DFT results

| Crystal | Symmetry | System | measured | Functional | Remark | Highest Γ-point phonon frequency [cm-1] |
|---|---|---|---|---|---|---|
| tetragonal InAlO3 | #140 | - | - | DFT-PBEsol | without LO-TO splitting | 880 |
| InS | P-6m2 | on the lattice of InSe | unstrained InS (Pnnm): highest zone-centre phonon = 317.6 cm⁻¹ (single crystal, 300 K, Raman scattering) | SevenNet-0+D3(BJ) (machine-learned potential) | without LO-TO splitting | 279 |
| tetragonal ferrous sulfide (FeS) | #129 | +1.6% biaxial strain parallel to (001) | - | DFT (LDA) | doubtful: differences from other cells or methods may come from unequal k-meshes, smearings or other settings; without LO-TO splitting | 424 |
| LaZn2 | P6/mmm | - | - | DFT (LDA) | without LO-TO splitting | 175 |
| trigonal MgZn3Se4 | #156 | - | - | r²SCAN+D3(BJ)-ATM | without LO-TO splitting | 326 |
| trigonal YScAlN3 | #156 | +1.5% biaxial strain parallel to (0001) | - | MACE-MPA-0 (machine-learned potential) | without LO-TO splitting | 632 |
| hexagonal-diamond germanium | #194 | under 3 GPa | Ge (4-layer polytype, P63/mmc) at ambient pressure: highest zone-centre phonon = 299 cm⁻¹ (powder, Raman) | Tersoff (force field) | without LO-TO splitting | 346 |
| zinc-blende SiGe | F-43m | - | Si0.5Ge0.5 (diamond-type random alloy, Fd-3m): highest zone-centre phonon = 490 cm⁻¹ (film, 300 K, Raman scattering) | CHGNet 0.3.0 (machine-learned potential) | without LO-TO splitting | 238 |
| PbSiCSn | P3m1 | - | - | PET-OMat-S (machine-learned potential) | without LO-TO splitting | 758 |
| Ga3PAs2 | Imm2 | on the lattice of In3PAs2 | - | PET-OMAD-S (machine-learned potential) | without LO-TO splitting | 261 |
| Mg2AsCl | P3m1 | +1.2% biaxial strain in the (0001) plane | - | MACE-MPA-0+D3(BJ) (machine-learned potential) | without LO-TO splitting | 320 |
| Co3Ag3Sb2 | P4mm | - | - | PET-OMat-S (machine-learned potential) | without LO-TO splitting | 201 |
| cubic strontium hydride fluoride (SrHF) | #216 | - | - | DFT (LDA) | without LO-TO splitting | 871 |
| marcasite ruthenium diphosphide | - | - | - | DFT (r2SCAN) | without LO-TO splitting | 506 |
| hexagonal carborundum (SiC) | #194 | under 2 GPa | SiC (3-layer polytype, F-43m) at ambient pressure: highest zone-centre phonon = 795 cm⁻¹ (Raman) | rev-vdW-DF2 | without LO-TO splitting | 1010 |
| orthorhombic ReNi2Zn | #47 | - | - | optB88-vdW | without LO-TO splitting | 250 |
| In2Cu | Fm-3m | - | - | DFT-PBEsol | without LO-TO splitting | 159 |
| hexagonal K3Mo2O7I | #194 | at the lattice parameters of K3Mo2O7Br | - | DFT-PBEsol | without LO-TO splitting | 953 |
| ZrMoN2 | P-6m2 | +1% biaxial strain in the (0001) plane, other dimensions held | - | vdW-DF-cx | without LO-TO splitting | 587 |
| monoclinic BiSb3SeTe5 | #8 | - | - | SevenNet-0+D3(BJ) (machine-learned potential) | without LO-TO splitting | 167 |
| Mn3PtRu2Sb3 | P3m1 | - | - | PET-OMat-S (machine-learned potential) | without LO-TO splitting | 201 |
| hexagonal copper gallium disulfide (CuGaS2) | #194 | - | CuGaS2 (chalcopyrite, I-42d): highest zone-centre phonon = 372 cm⁻¹ (Raman spectroscopy) | SevenNet-l3i5 (machine-learned potential) | without LO-TO splitting | 431 |
| hexagonal NbWB4 | #187 | - | - | PET-OMat-S (machine-learned potential) | without LO-TO splitting | 883 |
| InGa3S4 | P3m1 | - | - | rVV10 | without LO-TO splitting | 331 |